BeZnO2 in P3m1 by PBE -> formation energy from the elements -1.92 eV per atom
wurtzite AlN in P63mc by PBEsol -> mean atomic volume 10.6 Å³/atom [measured: volume = 10.43 Å³/atom (diffraction)]
YAlN2 in R3m by PET-OMAD-S (machine-learned potential) -> formation energy from the elements -1.27 eV per atom
Mg2In3As3 in P4mm by LDA (remark: doubtful) -> N(E) within ~0.2 eV of E_F 0.363 states/eV per atom
Hg2SSe in P3m1, +2.4% biaxial strain in the (0001) plane by MACE-MPA-0 (machine-learned potential) -> mean atomic volume 29.9 Å³/atom
CsLiNb2O6 in R3m by vdW-DF-C09 (remark: doubtful: it includes the strain energy of another functional's geometry) -> formation energy from the elements -2.62 eV per atom
alpha-Ga2O3 in R-3c, -1% biaxial strain in the (0001) plane by LDA -> calculated energy band gap 2.32 eV [measured: unstrained Ga2O3 (α, corundum, R-3c): band gap = 5.1 eV]
Sr2HfSnO6 in I4/m, -1% uniaxial deformation along [110] by vdW-DF (remark: doubtful) -> hole effective mass (harmonic mean over directions) 2.241 m_e
ordered SnS0.5Se1.5 in P-3m1 by GLLB-SC (remark: doubtful: the k-points may have missed a band edge, or a crossing of bands) -> calculated energy band gap 1.40 eV
Zr3C2N in P6_322 by r2SCAN+D3(BJ)-ATM -> N(E) within ~0.4 eV of E_F 0.282 states/eV per atom
ordered Si0.5Ge0.5 in R3m by PBEsol -> a-axis lattice constant 3.920 Å, c 38.38 Å, D_calc 3.928 g/cm³, average nearest-neighbor distance 2.384 Å, d_min(Ge–first shell) 2.393 Å, longest Ge bond length in the first coordination shell 2.458 Å
AlB3As4 in Imm2 by GFN1-xTB (tight binding) (remark: doubtful: it relaxed to a cell whose proportions differ from the given one's by over 8%) -> mean atomic volume 16.7 Å³/atom
GaAlAsSb in R3m, +1% (0001) biaxial strain by PBE -> strain energy 1.773 meV atom⁻¹, mean in-plane normal stress in the tension-positive convention 1.101 GPa
ordered GeS0.5Se0.5 in R-3m by LDA -> mean atomic volume 20.4 Å³/atom
Mg2AgPt in Fm-3m, at a pressure of 8 GPa by r2SCAN -> lowest optical phonon frequency at Γ (imaginary shown as negative) 111.3 cm-1
LaYCu2Sb4 in P4mm by r2SCAN -> N(E) within ~0.2 eV of E_F 0.282 states/eV per atom
AuInNI in R3m by rev-vdW-DF2 -> formation energy from the elements 0.37 eV per atom
NbSnSe2Te2 in P2/m, on the lattice of NbPtSe2Te2 by r2SCAN+rVV10 -> N(E) within ~0.2 eV of E_F 0.413 states/eV per atom
ScZnAlC2 in P-4m2, at a pressure of 4.5 GPa by PBEsol -> (V − V_0)/V_0 -3.285 %
MoTe2, sheet, +1.5% uniaxial strain in its plane, at right angles to a shortest lattice vector by LDA -> calculated minimum direct band gap 1.188 eV
half-Heusler TiNiSi by PBE -> ν_VRH 0.259, polycrystalline longitudinal sound velocity 7.438 km s⁻¹, shear sound speed (polycrystalline) 4.241 km s⁻¹, Debye temperature from elastic wave velocities 576.6 K
AlB5N6 in Amm2, at 4 GPa by GFN1-xTB (tight binding) -> mean atomic volume 8.9 Å³/atom
NaLi3C2O6 in C2/m, at 4 GPa by PBE -> a-axis lattice constant 8.891 Å, b 4.892 Å, c 5.471 Å, D_calc 2.326 g/cm³, average nearest-neighbor distance 1.560 Å, d_min(O–first shell) 1.290 Å
In2GaAlO6 in Cm, -1.2% uniaxial deformation along [100] by MACE-MPA-0 (machine-learned potential) -> strain energy 0.508 meV atom⁻¹, applied uniaxial stress (σ > 0 for tension) -1.129 GPa
rutile HfO2 in P42/mnm, +3.6% uniaxial strain along [100] by GW (G0W0@PBE) -> calculated energy band gap 5.56 eV [measured: unstrained HfO2 (monoclinic, P21/c): band gap = 5.7 eV]
L12 ZrAl3 in Pm-3m by PW91 -> N(E) within ~0.2 eV of E_F 0.458 states/eV per atom
TaNbO5 in Pmn2_1 by PBEsol -> mean atomic volume 13.8 Å³/atom
Ni3AgCu2Sn2 in Pmm2 by PBE -> calculated energy band gap 0.00 eV
NbP in I4_1md, -1.6% uniaxial deformation along [110] by PBEsol -> strain energy 5.015 meV atom⁻¹, applied uniaxial stress (σ > 0 for tension) -6.386 GPa
Cs2RuCl6 in Fm-3m, +0.75% uniaxial strain along [001] by PBE -> magnetic moment 0.22 μB per atom
BaCaTi2O6 in P4mm, +1.5% (001) biaxial strain by HSEsol -> calculated energy band gap 3.15 eV
Cr3B4 in Immm, +1.5% (100) biaxial strain by PET-MAD-S 1.6 (machine-learned potential) -> mean atomic volume 8.0 Å³/atom [measured: unstrained Cr3B4 (Immm): volume = 8.20 Å³/atom (diffraction)]